DFT (PBEsol) gives Mg<sub>3</sub>STe<sub>2</sub> [Imm2] a transverse speed of sound in a polycrystal of 1.986 km/s and an elastic Debye temperature of 215.9 K. DD-RSH-CAM+SOC gives Sr<sub>2</sub>Ca<sub>4</sub>TeSe<sub>2</sub>S<sub>3</sub> [C2] a computed band gap of 3.4 eV. r²SCAN50 gives SnGe<sub>2</sub>Si<sub>5</sub> [I-42m] a volume of 22 Å³ per atom. DFT (PBEsol) predicts that Li<sub>2</sub>SnI<sub>4</sub> [C2/m] has an electron effective mass of 0.33 electron masses. When unstrained CdSe (P63mc) is measured, the volume is 28.05 Å³/atom (diffraction). HSE06 hybrid DFT gives zinc-blende cadmium selenide (-3% uniaxial strain parallel to [110]) a volume of 29 Å³ per atom. DFT (PBEsol) gives BaZrN<sub>2</sub> [I-42d] an elastic constant C13 of 72.36 GPa, an elastic constant C33 of 75.10 GPa, an elastic constant C44 of 37.27 GPa, a Poisson's ratio (Hill average) of 0.353, a longitudinal speed of sound in a polycrystal of 4.661 km/s and a transverse speed of sound in a polycrystal of 2.224 km/s. PET-OMat-S (machine-learned potential) predicts that Ag<sub>7</sub>Al [Fm-3m] has a volume of 17 Å³ per atom. r²SCAN+D3(BJ)-ATM predicts that Sc<sub>2</sub>N [P6<sub>3</sub>mc] (+1.2% equibiaxial strain in (11-20)) has a density of states within about 0.2 eV of the Fermi level of 0.715 states/eV per atom, an energy relative to the unstrained cell of 3.298 meV/atom and a mean in-plane stress, positive in tension of 2.745 GPa.